Compound & Space group & System & Method & Remark & Result & experiment \\
\hline
V$_2$Ti$_4$C$_3$N$_3$ & P4mm & - & GGA-PBEsol & - & lattice parameter along the a axis 2.954 Å; lattice constant c 12.67 Å & - \\
Hf$_2$MnCo$_3$ intermetallic & P6$_3$/mmc & - & GGA-PBEsol & not the ground state & lattice parameter along the a axis 4.833 Å; lattice constant c 7.756 Å & - \\
Ca$_2$MgAg$_4$Al$_3$ intermetallic & P$\bar{4}$m2 & - & DFT-LDA & - & density of states N(E) averaged over approximately E$_F$ ± 0.4 eV 0.484 states/eV per atom & - \\
AlB2-type ScB₂ & #191 & sodium atom occupying a scandium lattice site, 1 in every 8 substituted & HSE & - & density of states N(E) averaged over approximately E$_F$ ± 0.4 eV 0.162 states/eV per atom & - \\
LaIrSn$_3$ intermetallic & I4mm & (100) slab, 7.1 Å thin film & optPBE-vdW & - & calculated energy band gap 0.00 eV & - \\
G-phase Al$_{12}$Mn & - & $\mathrm{Zn_{Al}}$ defect, 1-in-24 replacement & GGA-PBEsol & - & ΔE$_{sub}$ 0.15 eV & - \\
TaRu$_3$Ni$_3$Al$_5$ intermetallic & P4mm & $\mathrm{Fe_{Ru}}$ defect (next to 8 Al, 1 Ni and 5 Ru), 1-in-12 replacement & GGA-PBEsol & - & lattice parameter along the a axis 2.988 Å; lattice constant c 17.31 Å; doped-site bond distance d$_{avg}$, averaged over the 14 nearest neighbours 2.701 Å; volume change per atom -0.637 % & - \\
Ga$_3$In$_5$Te$_2$Se$_4$S$_2$ & Pm & - & rev-vdW-DF2 & - & mean atomic volume 28.8 Å^3/atom & - \\
titanium tantalum vanadium carbide (Ti$_3$Ta$_4$VC$_4$) & P3m1 & $\mathrm{Hf_{Ti}}$ defect (site 1 of 3), 1-in-12 replacement & OFR2 & - & density of states N(E) averaged over approximately E$_F$ ± 0.4 eV 0.618 states/eV per atom & - \\
Ag$_5$In$_2$Sn$_2$ intermetallic & P$\bar{1}$ & (010) slab, 5.1 Å thin film & PET-OMAD-S (machine-learned potential) & - & surface formation energy 0.63 J m-2 & - \\
MgTiZn$_2$ intermetallic & P4/mmm & $\mathrm{Hg_{Zn}}$ defect, 1-in-16 replacement & r²SCAN & - & lattice parameter along the a axis 4.390 Å; lattice constant c 3.353 Å; doped-site bond distance d$_{avg}$, averaged over the 14 nearest neighbours 2.986 Å; volume change per atom 1.385 % & - \\
titanium indium nitride (Ti$_6$In$_2$N) & P4/mmm & $\mathrm{Sn_{Ti}}$ defect (14-fold site), 16.7% Sn doping & GGA-PBEsol & - & density of states N(E) averaged over approximately E$_F$ ± 0.4 eV 1.078 states/eV per atom & - \\
Cs$_2$N$_3$Br & P4/mbm & neutral $\mathrm{v_{N}}$ defect (2-fold site), 24 atoms/cell & GGA-PBEsol & - & calculated largest eigenvalue gap in the neighborhood of the Fermi level 3.618 eV; calculated energy separation between the highest filled and lowest empty states 0.000 eV & - \\
cubic CdKF$_3$ & Pm$\bar{3}$m & - & PET-MAD-S 1.6 (machine-learned potential) & - & mean atomic volume 16.8 Å^3/atom & CdKF3 (Pnma): volume 16.13 Å³/atom (diffraction) \\
Sn$_3$VS$_3$Se$_5$ & Pm & atomically thin sheet, layer number N = 1 & optPBE-vdW & - & net magnetization 0.06 μB/atom & - \\
EuHg$_3$ intermetallic & P6$_3$/mmc & - & r²SCAN & not the ground state & calculated energy band gap 0.00 eV & - \\
calcium aluminum selenide (CaAl$_2$Se$_4$) & Cccm & $\mathrm{In_{Al}}$ defect, 1-in-12 replacement & r2SCAN+D4 & - & ΔE$_{sub}$ 1.10 eV & - \\
body-centered tetragonal Ga & - & (110) slab, 18.0 Å thin film & r2SCAN+rVV10 & - & work function φ 4.47 eV & Ga (Cmce): work function 4 eV \\
CaLa$_2$Pt$_2$ intermetallic & P4/mbm & (100) slab, 4.0 Å thin film & GGA-PBEsol & - & density of states N(E) averaged over approximately E$_F$ ± 0.2 eV 1.182 states/eV per atom & - \\
pyrochlore In$_2$Ge$_2$O$_7$ & - & $\mathrm{Ca_{In}}$ defect, 1-in-8 replacement & GGA-PBEsol & - & calculated largest eigenvalue gap in the neighborhood of the Fermi level 1.475 eV; calculated energy separation between the highest filled and lowest empty states 0.000 eV & undoped In2Ge2O7 (C2/m): band gap 4.43 eV \\
Zn$_5$SSe$_3$Te & R3m & (11$\bar{2}$0) slab, 8.0 Å thin film & GGA-PBEsol & - & IP 5.56 eV & - \\
platinum telluride (Pt$_3$Te$_8$) & R$\bar{3}$ & (0001) slab, 3.6 Å thin film & GGA-PBEsol & doubtful & density of states N(E) averaged over approximately E$_F$ ± 0.2 eV 0.428 states/eV per atom & - \\
La5Ga2Sn & I4/mcm & neutral La-on-Ga antisite, 32-atom cell, from the pure elements & BEEF-vdW & doubtful: it includes the strain energy of another functional's geometry & formation enthalpy 1.72 eV & - \\
cesium telluride (Cs$_2$Te$_3$) & Immm & - & GGA-PBEsol & - & lowest zone-centre optic mode frequency (negative when imaginary) 28.37 cm^-1 & - \\
lanthanum gold sulfide (La$_3$AuS$_6$) & P$\bar{1}$ & $\mathrm{Y_{La}}$ defect (7-fold site), 1-in-9 replacement & MACE-MPA-0 (machine-learned potential) & - & ΔE$_{sub}$ 0.47 eV & - \\
V3Mo3Sb2 & R32 & (10-10) surface, 8.1 Å film & DFT-LDA & - & density of states N(E) averaged over approximately E$_F$ ± 0.2 eV 0.918 states/eV per atom & - \\
sodium calcium iridium hydride (NaCaIrH$_6$) & F$\bar{4}$3m & neutral $\mathrm{v_{Na}}$ defect, relative to the pure elements, supercell of 72 atoms & MACE-MPA-0 (machine-learned potential) & - & formation enthalpy 1.85 eV & - \\
Zr$_2$N$_2$Te & Cmcm & - & GGA-PBEsol & - & density of states N(E) averaged over approximately E$_F$ ± 0.4 eV 0.125 states/eV per atom & - \\
TiAuZn$_2$ intermetallic & F$\bar{4}$3m & (110) slab, 6.6 Å thin film & BEEF-vdW & - & density of states N(E) averaged over approximately E$_F$ ± 0.2 eV 0.795 states/eV per atom & - \\
WSTe & R3m & atomically thin sheet, layer number N = 1 & HSE06+D3 & - & calculated energy band gap 1.88 eV & - \\
Cr5Al & Cmmm & Si substituting for Al, 1 in 4 & r²SCAN & doubtful & lattice parameter along the a axis 4.174 Å; length of lattice vector b 12.52 Å; lattice constant c 2.978 Å; doped-site bond distance d$_{avg}$, averaged over the 14 nearest neighbours 2.728 Å; volume change per atom -2.559 % & - \\
BaAuAl2Ge & I4mm & Si substituting for Ge, 1 in 5 & PET-OMat-S (machine-learned potential) & - & ΔE$_{sub}$ 0.27 eV & - \\